{"formula": "SnGa₄O₇", "sg": "Pc", "xc": "MACE-MPA-0+D3(BJ) (machine-learned potential)", "bulk modulus [GPa]": 46}
{"formula": "YCuS₂", "sg": "C2/m", "xc": "HSE06", "bulk modulus [GPa]": 65}
{"formula": "AlSF", "sg": "P-1", "xc": "PET-MAD-S 1.6+D3(BJ) (machine-learned potential)", "bulk modulus [GPa]": 31}
{"formula": "stumpflite (PtSb)", "xc": "HSE06", "bulk modulus [GPa]": 141}
{"formula": "Zr₃Pd", "sg": "Pm3̄n", "xc": "HSE06", "bulk modulus [GPa]": 121}
{"formula": "VCu₃", "sg": "Pmmn", "xc": "HSE06", "bulk modulus [GPa]": 163}
{"formula": "Cu", "experimental value": "bulk modulus 140 GPa (fcc)", "xc": "EAM (force field)", "bulk modulus [GPa]": 138}
{"formula": "CsRbPdC₂", "sg": "P3m1", "xc": "PBEsol", "bulk modulus [GPa]": 34}
{"formula": "MgO", "experimental value": "bulk modulus 163 GPa (periclase)", "xc": "SevenNet-l3i5 (machine-learned potential)", "bulk modulus [GPa]": 134}
{"formula": "Li₄RhAg₃", "sg": "R3̄m", "xc": "HSE06", "bulk modulus [GPa]": 54}
{"formula": "Cu2CdGeSe3Te", "sg": "Cm", "xc": "PET-MAD-S 1.6 (machine-learned potential)", "bulk modulus [GPa]": 56}
{"formula": "ZrSnS₄", "sg": "C2/m", "case": "same cell size and shape as ZrTiS₄", "xc": "rev-vdW-DF2", "bulk modulus [GPa]": 59}
{"formula": "Fe2CoPt", "sg": "P-6m2", "xc": "MACE-MPA-0 (machine-learned potential)", "bulk modulus [GPa]": 167}
{"formula": "Mg₂SnTe₄", "sg": "I4̄2m", "xc": "HSE06", "bulk modulus [GPa]": 20}
{"formula": "U₂Ni₃Al", "sg": "P6₃/mmc", "xc": "r²SCAN", "remark": "doubtful", "bulk modulus [GPa]": 142}
{"formula": "Fe5In", "sg": "P-3m1", "xc": "PET-OMat-S (machine-learned potential)", "bulk modulus [GPa]": 125}
{"formula": "MgAgAlSe₃", "sg": "Cm", "xc": "r²SCAN", "bulk modulus [GPa]": 55}
{"formula": "Mo2CrNbN4", "sg": "P-3m1", "xc": "MACE-MPA-0 (machine-learned potential)", "bulk modulus [GPa]": 385}
{"formula": "Ga₂Se₃S₂", "sg": "Cm", "xc": "PBEsol", "bulk modulus [GPa]": 26}
{"formula": "HfPdPb", "sg": "F4̄3m", "xc": "LDA", "bulk modulus [GPa]": 137}
{"formula": "BeTiIrAl", "sg": "F-43m", "xc": "PET-OMat-S (machine-learned potential)", "bulk modulus [GPa]": 177}
{"formula": "PtPd₂Cu", "sg": "P4/mmm", "xc": "HSE06", "bulk modulus [GPa]": 188}
{"formula": "Sn4TeS7", "sg": "P3m1", "xc": "rVV10", "bulk modulus [GPa]": 33}
{"formula": "Pb2BiNbO6", "sg": "C2/m", "xc": "SevenNet-0 (machine-learned potential)", "bulk modulus [GPa]": 116}
{"formula": "Cu₄Al₅", "sg": "P1̄", "xc": "MACE-MPA-0 (machine-learned potential)", "bulk modulus [GPa]": 103}
{"formula": "InAu₂Al₂P₅", "sg": "C222₁", "xc": "SevenNet-0 (machine-learned potential)", "bulk modulus [GPa]": 81}
{"formula": "YPd₅Al₄", "sg": "P4/mmm", "xc": "r²SCAN", "bulk modulus [GPa]": 148}
{"formula": "Mn₃Sn", "sg": "Pm3̄m", "experimental value": "Mn3Sn (hexagonal kagome, antiferromagnetic, P63/mmc): bulk modulus 64.5 GPa (single crystal, 300 K, resonant ultrasound spectroscopy)", "xc": "PET-OMat-S (machine-learned potential)", "remark": "not the ground state", "bulk modulus [GPa]": 208}
{"formula": "CrFCl₂", "sg": "Immm", "xc": "vdW-DF-C09", "bulk modulus [GPa]": 48}
{"formula": "Sr₂In₆Ge", "sg": "P3̄m1", "xc": "HSE06", "bulk modulus [GPa]": 40}
{"formula": "Ta2CrZn", "sg": "P4/mmm", "xc": "MACE-MPA-0 (machine-learned potential)", "bulk modulus [GPa]": 137}
{"formula": "MoCo₅Si₄", "sg": "P4/mmm", "xc": "r²SCAN", "remark": "doubtful", "bulk modulus [GPa]": 241}